crystal; space group; case; measured; functional; remark; result
GeSi2P4; P21/m, No. 11; +1.2% (100) biaxial strain; -; PET-OMat-S (machine-learned potential); -; mean atomic volume 22.8 Å³ per atom
α-CsPbI3; -; -; CsPbI3 (Pnma): formation enthalpy = -538.9 kJ/mol (solution calorimetry in DMSO); WC; doubtful: it includes the strain energy of another functional's geometry; heat of formation -1.16 eV per atom
BaHf3O6; P4/mmm, No. 123; -; -; r2SCAN; -; N(E) within ~0.2 eV of E_F 0.478 states/eV per atom
CoCu5Sn6; R-3; +1.5% biaxial strain in the (0001) plane; -; RPBE; -; N(E) within ~0.4 eV of E_F 0.486 states/eV per atom
HgB2CSn; Pmn21, No. 31; -; -; RPBE; -; N(E) within ~0.2 eV of E_F 0.252 states/eV per atom
cubic LaFeO3; -; P = 6 GPa; LaFeO3 (orthorhombic perovskite, Pnma) at ambient pressure: saturation moment per atom = 0.0088 μB (single crystal, in a saturating field, weak ferromagnetic moment of canted antiferromagnet, bulk); revPBE; doubtful; net magnetic moment μ 0.60 μB/atom
InGa4P5; I-4m2; on the lattice of InGa4As5; -; PBEsol; -; calculated smallest valence-to-conduction band gap at the same k-point 0.549 eV
InGaAl2O6; R3; -; -; PBE; -; calculated band-gap energy 2.95 eV